Formula; Symmetry; Case; Functional; Remark; Result; measured
MoPd8; I4/mmm; -; r²SCAN; -; calculated band-gap energy 0.00 eV; -
Sr₂Mn₂O₅; Pbam; -; r²SCAN; -; ΔH_f -2.65 eV atom⁻¹; -
Mg₅Te₄Se; I4/mmm; -; r²SCAN; -; "volumetric mass density 4.68 g/cm^3; energy relative to competing phases 82 meV per atom; atomisation energy per atom 3.08 eV atom⁻¹"; -
chalcopyrite copper aluminum ditelluride; -; -; the relaxation of a second structure type (r2SCAN+rVV10); -; "DFT energy gap shift ΔE_g (initial phase → α-NaFeO₂-type polymorph) -1.70 eV; volume difference of the α-NaFeO₂-type polymorph relative to the original structure -18.1 %"; -
V₈MoCr₂; C2/m; -; r²SCAN; the magnetic order is undecided; magnetic moment 0.06 μB/atom; -
Ti₃Ge; I4̄; -; r²SCAN; -; "modulus of rigidity (G) 64 GPa; Young modulus 165 GPa"; -
Ta3NbV4O20; Pm; -; r²SCAN; -; V/N 16.4 A^3/atom; -
Fe₁₅O₁₆; P1̄; -; r2SCAN+U; -; ΔH_f -1.46 eV atom⁻¹; -
spinel mercury chromium sulfide; -; -; PBEsol+DMFT at 600 K with a fixed double counting, paramagnetic; -; "paramagnetic DMFT band gap 1.2 eV; maximum root-mean-square z component of the instantaneous local moment in DMFT 3.35 Bohr magnetons; long-time local moment from DMFT 3.14 Bohr magnetons"; optical gap 1.4 eV (optical absorption edge)
Mg₂NbN₃; C2/c; -; r²SCAN; -; V/N 10.4 A^3/atom; -
Li2RhGa; Fm-3m; -; r²SCAN; -; ΔH_f -0.28 eV atom⁻¹; -
Nb3Ni3C; Fd-3m; -; GGA-PBEsol; -; B_0 232 GPa; -
β-Mn2V2O7; C2/m; -; r2SCAN+U; -; "volumetric mass density 3.84 g/cm^3; energy relative to competing phases -16 meV per atom"; density 3.79 g/cm³ (thortveitite type, pycnometry)
Pb₃SnTe₄; P4/mmm; -; r2SCAN+rVV10; -; ΔH_f -0.43 eV atom⁻¹; -
ScAl₂CON; R3̄m; -; HSE; -; calculated smallest valence-to-conduction band separation at the same k-point 1.92 eV; -
AsTe₂; P3̄m1; -; rev-vdW-DF2; -; V/N 28.8 A^3/atom; -
YBO3; R-3c; (10-14) surface; r²SCAN; -; IP 6.18 eV; -
EuIr₂Al₂; P4/nmm; -; r²SCAN; -; V/N 18.4 A^3/atom; -
dugganite-type Pb₃Mn₃(TeO₆)(PO₄)₂; -; -; r2SCAN+U; -; "volumetric mass density 5.91 g/cm^3; energy relative to competing phases 5 meV per atom"; Pb3Mn3(TeO6)(PO4)2 (trigonal): density 6.029 g/cm³ (X-ray density)
strontium orthoplumbate (Sr₂PbO₄); Pbam; -; r²SCAN; -; "α_V/3 at 300 K (r2SCAN, full QHA) 12.0 ×10⁻⁶ K⁻¹; proportion of the positive part of the thermal expansion coefficient α at 300 K cancelled by phonons with Grüneisen parameter γ < 0, from the r2SCAN functional 0.00 %"; -
(ClOF₂)(AsF₆); Pna2₁; -; HSE; -; calculated smallest valence-to-conduction band separation at the same k-point 5.83 eV; -
SiO2; C2/m; -; HSE; -; calculated smallest valence-to-conduction band separation at the same k-point 7.35 eV; SiO2 (P42/mnm): optical gap 8.75 eV (single crystal, 290 K, optical absorption threshold)
BaIn₂Te₄; Cccm; -; r2SCAN+rVV10; -; ΔH_f -0.96 eV atom⁻¹; -
NaBeAsO₄; R3; -; r²SCAN; -; ΔH_f -2.04 eV atom⁻¹; -